First-principles data

Sc3BiS2 (Immm)
functional: PET-OMAD-S (machine-learned potential)
volume per atom: 20 A^3/atom

CuGa2Hf2Ni3 (P3m1), under uniaxial strain of +0.75% in the [0001] direction
functional: PET-OMat-S (machine-learned potential)
volume per atom: 15 A^3/atom

TlSe-type InTe, (100)-plane biaxial strain: -0.8%
functional: r2SCAN+SOC
volume per atom: 33 A^3/atom
experiment: unstrained InTe (Fm-3m): volume 29.22 Å³/atom (diffraction)

Cu3VSe4 (Pmn21)
functional: MACE-MPA-0 (machine-learned potential)
volume per atom: 22 A^3/atom

ILiO2Sr2 (R-3m)
functional: GGA-PBEsol
volume per atom: 23 A^3/atom

Y3AgPd2Si2Ge (Amm2), +3% uniaxial strain along [100]
functional: r²SCAN
volume per atom: 19 A^3/atom

NbNi5 (C2/m)
functional: MACE-MPA-0 (machine-learned potential)
volume per atom: 12 A^3/atom

AlPt7 (Fm-3m), under uniaxial strain of +1% in the [111] direction
functional: GFN1-xTB (tight binding)
volume per atom: 16 A^3/atom